Calculated properties

Crystal; Symmetry; System; Theory; Remark; Result; experiment
Cs2Li2Cd2Te3Se; C2; -; optB88-vdW; -; calculated minimum direct band gap 1.404 eV; -
yttrium scandium indium nitride (YSc2InN4); I-4m2; under biaxial strain of -2.4% in the (001) plane, other dimensions fixed; PBEsol; -; calculated minimum direct band gap 0.599 eV; -
vanadium palladium nickel germanide (VPdNi2Ge2); P4mm; at 5 GPa; r2SCAN; without LO-TO splitting; highest-frequency Γ mode without LO–TO splitting 307 1/cm; -
gold nickel oxide (AuNiO2); R-3m; -; LDA; -; net spin moment 0.15 μ_B/atom; -
terbium manganese silicide (TbMn2Si2); I4/mmm; -; r2SCAN; "not the ground state; doubtful: the cell isn't fully relaxed"; "D(E) averaged from about 0.4 eV below to about 0.4 eV above E_F 1.036 states/eV per atom; spin polarization near E_F -60.11 %; largest local spin magnetic moment μ_spin 5.998 Bohr magnetons"; ordered moment 9 μB (for Tb)
AgSbSe; Pnma; -; HSE03; -; calculated energy band gap 0.47 eV; -
lanthanum nickel silicide (LaNiSi2); R-3m; -; LDA (VWN); -; "D(E) averaged from about 0.2 eV below to about 0.2 eV above E_F 0.412 states/eV per atom; average Fermi velocity 5.261 10⁵ m/s"; -
Sr2AlNbO6; Fm-3m; -1% biaxial strain in the (110) plane; r2SCAN; -; "calculated density 5.579 g/cm3; avg. NN distance r_NN 2.071 Å; shortest Nb–neighbor distance in the first coordination shell 1.969 Å; longest Nb–neighbour distance in the first coordination sphere 1.978 Å; out-of-plane strain normal to (110) 0.609 %"; -
CaInSiH; P3m1; -; HISS; -; Debye characteristic temperature from elastic data 364.2 K; -
sodium aluminum silicide (NaAlSi); P63/mmc; -; PBEsol; -; volume per atom 22.9 A^3/atom; NaAlSi (P4/nmm): volume 21.03 Å³/atom (diffraction)
Mg2Zn3CdSe4Te2; P1; -; r2SCAN; -; static dielectric constant 9.0; -
tin molybdenum sulfide (SnMoS4); R3m; -; HISS; -; calculated energy band gap 0.54 eV; -
sodium niobium sulfide (NaNbS3); R-3; -; SOGGA11; without LO-TO splitting; highest-frequency Γ mode without LO–TO splitting 386 1/cm; -
Sr4TeS3; Pm-3m; -; PBEsol; -; "average high-frequency dielectric constant 5.252; orientation-averaged phonon thermal conductivity at 300 K 4.471 W m⁻¹ K⁻¹; mean phonon thermal conductivity κ_ph at 300 K, excluding phonon-isotope scattering 4.512 W m⁻¹ K⁻¹; static refractive index n(0) averaged over directions 2.292; linear birefringence (e-ray index minus o-ray index) 0.000"; -
AlSCl; C2/m; -; rev-vdW-DF2; without LO-TO splitting; highest-frequency Γ mode without LO–TO splitting 556 1/cm; -
HfZr2SiC4; P3m1; biaxially strained by -0.75% in the (11-20) plane; PBEsol; -; lowest ω_opt(Γ) (< 0 if imaginary) 42.42 1/cm; -
barium strontium lead oxide (BaSrPb2O6); Imm2; -; r2SCAN; -; volume per atom 15.3 A^3/atom; -
Sc-Zr-Ti-Au compound Sc2ZrTiAu8; I4/mmm; -; PBEsol; without LO-TO splitting; highest-frequency Γ mode without LO–TO splitting 247 1/cm; -
HfGeAs; P4/nmm; -; LDA; -; D(E) averaged from about 0.2 eV below to about 0.2 eV above E_F 0.357 states/eV per atom; -
rubidium silver telluride (RbAgTe); P63/mmc; -; SevenNet-l3i5 (machine-learned potential); -; "Hill shear modulus 11.71 GPa; E_Hill 29.79 GPa; elastic constant C11 55.50 GPa; elastic constant C12 24.33 GPa; elastic constant C13 9.52 GPa; elastic constant C33 23.36 GPa"; -
Ir-Zn-Cu-Ga compound IrZnCuGa; F-43m; -; MS0; -; "D(E) averaged from about 0.2 eV below to about 0.2 eV above E_F 0.380 states/eV per atom; average Fermi velocity 8.177 10⁵ m/s"; -
Cd2SnSiP4; I-4; biaxially strained by -1.2% in the (110) plane; PBEsol; doubtful; "average high-frequency dielectric constant 11.76; static refractive index n(0) averaged over directions 3.430"; -
In2MnZnF6; Fm-3m; +2% biaxial strain in the (110) plane; HSE06; -; lowest ω_opt(Γ) (< 0 if imaginary) -28.73 1/cm; -
Mg2LaNbO6; R3; -; r2SCAN; -; static dielectric constant 19.3; -
Sr6S5Se; C2/m; -; PBEsol; doubtful; volume per atom 27.1 A^3/atom; -
ZnInGaTe2S2; P1; -; HSE06; -; "ω_max(Γ) of the simulation cell 325.0 1/cm; ΔE_mix vs. I-4 ZnInGaTe4 and I-4 ZnInGaS4 24.89 meV atom⁻¹"; -
niobium arsenide; I41md; biaxially strained by -2.4% in the (100) plane; HISS+SOC; -; "energy relative to the unstrained structure 20.07 meV atom⁻¹; average in-plane stress (tensile positive) -7.978 GPa"; -
Rb6OPo2; P-3m1; -; PBEsol; -; lowest ω_opt(Γ) (< 0 if imaginary) 28.53 1/cm; -
antiperovskite Sc3InN; Pm-3m; uniaxially strained by -1% along [111]; r2SCAN; -; lowest ω_opt(Γ) (< 0 if imaginary) 153.4 1/cm; -
Ga4P3Sb; R3m; -; HSE06; -; calculated energy band gap 0.53 eV; -
La-Ag-In compound La2AgIn3; P3m1; at 1.5 GPa; HISS; -; calculated energy band gap 0.00 eV; -
tetragonal scheelite BVO; -; -; evGW0@r²SCAN; -; calculated energy band gap 3.81 eV; -